Calculated properties

AsBrSn2 (Amm2, no. 38) was studied in LDA (remark: without LO-TO splitting), where its highest optical phonon frequency at Γ equals 184 cm⁻¹.
Within PBEsol, lonsdaleite (C) (P63/mmc) (remark: without LO-TO splitting) is found to have a highest optical phonon frequency at Γ of 1310 cm⁻¹. Experiment gives C (diamond, Fd-3m) a highest zone-centre phonon of 1332 cm⁻¹ (single crystal, T2g, Raman).
Within PBE, α-MoSi2 (I4/mmm) (+1.5% biaxial strain in the (110) plane, other dimensions held) (remark: without LO-TO splitting) is found to have a highest optical phonon frequency at Γ of 401 cm⁻¹. Measurements on unstrained MoSi2 (I4/mmm) find a highest zone-centre phonon of 440 cm⁻¹ (Raman scattering).
Within r2SCAN, BiSb (bismuth antimonide) (R3m, no. 160) (remark: without LO-TO splitting) is found to have a highest optical phonon frequency at Γ of 135 cm⁻¹.
ScSe2Tl (R-3m, no. 166) (-2.4% uniaxial strain along [0001]) was studied in r2SCAN (remark: without LO-TO splitting), where its highest optical phonon frequency at Γ equals 264 cm⁻¹.
S8Sn3Ti (R-3m, no. 166) was studied in PET-MAD-S 1.6 (machine-learned potential) (remark: without LO-TO splitting), where its highest optical phonon frequency at Γ equals 343 cm⁻¹.
ClNZn2 (P3m1, no. 156) was studied in SevenNet-0+D3(BJ) (machine-learned potential) (remark: without LO-TO splitting), where its highest optical phonon frequency at Γ equals 542 cm⁻¹.
YIr2Si2 (I4/mmm) (at 3 GPa) was studied in r2SCAN (remark: without LO-TO splitting), where its highest optical phonon frequency at Γ equals 502 cm⁻¹.
Within PET-MAD-S 1.6+D3(BJ) (machine-learned potential), AlBNSb (P-6m2, no. 187) (remark: without LO-TO splitting) is found to have a highest optical phonon frequency at Γ of 945 cm⁻¹.
GeMgSe2 (P3m1, no. 156) was studied in PET-MAD-S 1.6 (machine-learned potential) (remark: without LO-TO splitting), where its highest optical phonon frequency at Γ equals 228 cm⁻¹.
ordered Sc0.25In0.5Ga0.25N (P3m1, no. 156) (at 7.5 GPa) was studied in PBE (remark: without LO-TO splitting), where its highest optical phonon frequency at Γ equals 686 cm⁻¹.
Within PW91, AlBiPd4Y4 (P4/m, no. 83) (remark: without LO-TO splitting) is found to have a highest optical phonon frequency at Γ of 194 cm⁻¹.
ordered Hg0.5Zn0.5Se0.5Te0.5 (R3m, no. 160) was studied in Stillinger-Weber (force field) (remark: without LO-TO splitting), where its highest optical phonon frequency at Γ equals 291 cm⁻¹.
InMnNi2 (Fm-3m, no. 225) was studied in PET-OMat-S (machine-learned potential) (remark: without LO-TO splitting), where its highest optical phonon frequency at Γ equals 218 cm⁻¹.
Within PET-OMat-S (machine-learned potential), MgAl2S4 (magnesium thioaluminate) (Fd-3m, no. 227) (remark: without LO-TO splitting) is found to have a highest optical phonon frequency at Γ of 413 cm⁻¹.
Within SevenNet-0+D3(BJ) (machine-learned potential), CaLa2O6Zr (P2_1/c, no. 14) (remark: without LO-TO splitting) is found to have a highest optical phonon frequency at Γ of 654 cm⁻¹.
KScO2 (R-3m) (+3% uniaxial strain along [1-100]) was studied in LDA (remark: without LO-TO splitting), where its highest optical phonon frequency at Γ equals 531 cm⁻¹.
Al2O6TiY (P4/mmm, no. 123) was studied in MACE-MPA-0 (machine-learned potential) (remark: without LO-TO splitting), where its highest optical phonon frequency at Γ equals 854 cm⁻¹.
ordered Mg0.5Hg0.5S0.25Te0.75 (Pmm2, no. 25) was studied in PET-OMat-S (machine-learned potential) (remark: without LO-TO splitting), where its highest optical phonon frequency at Γ equals 326 cm⁻¹.
AlSb (aluminium antimonide) (P4/mmm, no. 123) was studied in LDA (remark: without LO-TO splitting), where its highest optical phonon frequency at Γ equals 154 cm⁻¹. Experiment gives AlSb (F-43m) a highest zone-centre phonon of 319 cm⁻¹ (infrared reststrahlen reflectivity).
Within MACE-MPA-0 (machine-learned potential), thallium indium sulfide-III (+1% biaxial strain in the (11-20) plane) (remark: without LO-TO splitting) is found to have a highest optical phonon frequency at Γ of 280 cm⁻¹.
TaZr (Cmmm, no. 65) was studied in PBEsol (remark: without LO-TO splitting), where its highest optical phonon frequency at Γ equals 125 cm⁻¹.
Within revPBE, IrRu (P4/mmm, no. 123) (remark: without LO-TO splitting) is found to have a highest optical phonon frequency at Γ of 160 cm⁻¹.
B1 strontium monosulfide (+3% uniaxial strain along [001]) was studied in PBEsol+D3(BJ) (remark: without LO-TO splitting), where its highest optical phonon frequency at Γ equals 207 cm⁻¹. Experimentally, unstrained SrS (NaCl type, Fm-3m) has a zone-centre TO phonon of 194 cm⁻¹.